According to WC, intermetallic Sc3Cu2Li (space group P4/mmm, tetragonal) has an enthalpy of formation of -0.10 eV per atom.
According to PET-OMat-S (machine-learned potential), Mn3Al2Si (space group Cmmm) has an enthalpy of formation of -0.32 eV per atom.
At the RPA@PBEsol level, intermetallic Co4Ga (space group I4/m, tetragonal) (ferromagnetic configuration) (remark: doubtful: it includes the strain energy of another functional's geometry) shows an enthalpy of formation of -0.05 eV per atom.
At the GAM level, Mo2SnC (molybdenum tin carbide) (space group R3m, rhombohedral) shows an enthalpy of formation of 0.19 eV per atom.
At the DFT-PBEsol level, Pb3Ag2Zn2P4 (space group P-3m1) shows an enthalpy of formation of 0.01 eV per atom.
At the HSE06+D3(BJ) level, TaSn2S2Se4 (space group C2/m, monoclinic) (remark: doubtful: it includes the strain energy of another functional's geometry) shows an enthalpy of formation of -0.59 eV per atom.
At the DFT-PBEsol level, Ga3AlN3P (space group Imm2, orthorhombic) (Cm ordered phase, 42% dissimilar pairs) shows an enthalpy of formation of -0.50 eV per atom.
As measured, ScSb (Fm-3m) has a formation enthalpy of -224 kJ/mol (298 K, direct synthesis calorimetry). According to DFT-HSE06, scandium antimonide (ScSb) (space group P4/mmm, tetragonal) (remark: doubtful: it relaxed to a cell whose proportions differ from the given one's by over 8%) has an enthalpy of formation of -0.68 eV per atom.
According to DFT-r2SCAN, intermetallic Ti2Mg3Al3 (space group Pmmm, orthorhombic) has an enthalpy of formation of -0.18 eV per atom.
At the DFT-r2SCAN level, intermetallic MnPd8 (space group I4/mmm, tetragonal) (ferromagnetic configuration) (remark: doubtful) shows an enthalpy of formation of -0.19 eV per atom.
According to DFT-HSE06, CaFeOTe (space group Cmcm, orthorhombic) has an enthalpy of formation of -1.78 eV per atom.
According to DFT-HSE06, VPd3 (space group P63/mmc) has an enthalpy of formation of -0.44 eV per atom.
At the DFT-HSE06 level, Sc4AlSiNO8 (space group P21/c) shows an enthalpy of formation of -3.24 eV per atom.
At the MACE-MPA-0+D3(BJ) (machine-learned potential) level, SrCdTi2N4 (strontium cadmium titanium nitride) (space group P4mm, tetragonal) shows an enthalpy of formation of -1.12 eV per atom.
At the DFT-PBEsol level, RuIrNi2Al4 (space group Pmm2) shows an enthalpy of formation of -0.75 eV per atom.
At the DFT-r2SCAN level, LiIn2BiSe2 (lithium indium bismuth selenide) (space group I-4m2, tetragonal) shows an enthalpy of formation of -0.66 eV per atom.
According to DFT-PBEsol, Y2Ni3AlGe4 (yttrium nickel aluminum germanide) (space group P-4m2, tetragonal) has an enthalpy of formation of -0.74 eV per atom.
At the DFT-PBEsol level, Mg3Be4S3Te4 (space group R3m, rhombohedral) shows an enthalpy of formation of -0.67 eV per atom.
At the GAM level, ordered Si0.5Ge0.4Sn0.1 (space group Imm2, orthorhombic) shows an enthalpy of formation of 0.09 eV per atom.
At the DFT-PBEsol level, Mg4CdS4Te (space group I4/m, tetragonal) shows an enthalpy of formation of -1.13 eV per atom.
According to MACE-MPA-0 (machine-learned potential), HfV2N (space group Cmc21) has an enthalpy of formation of -0.77 eV per atom.
At the DFT-HSE06 level, intermetallic WRh2Al (space group P4/mmm, tetragonal) shows an enthalpy of formation of -0.77 eV per atom.
According to DFT (LDA), BiCrBr6 (bismuth chromium bromide) (space group C2, monoclinic) (remark: doubtful: it includes the strain energy of another functional's geometry) has an enthalpy of formation of -1.20 eV per atom.
At the PET-OMAD-S (machine-learned potential) level, intermetallic AlNb4Mo5 (space group P4/mmm, tetragonal) shows an enthalpy of formation of -0.07 eV per atom.